DFT results

Calculations on Mg4As2O9 (P-3c1) (P-3c1 order with 67% unlike pairs) with PBE yield a volume per atom of 10.2 Å³ per atom.
Calculations on rhombohedral Sb2Se2Te (R-3m) with LDA yield a volume per atom of 27.3 Å³ per atom. Experiment gives Sb2Se2Te (R3m) a volume of 28.79 Å³/atom (diffraction).
With PBEsol, we obtain for hexagonal AgAl7 (P-6m2) a volume per atom of 16.3 Å³ per atom.
Calculations on cubic K2TeBr6 (Fm-3m) with r2SCAN yield a volume per atom of 34.6 Å³ per atom. As measured, K2TeBr6 (Fm-3m) has a volume of 34.47 Å³/atom (diffraction).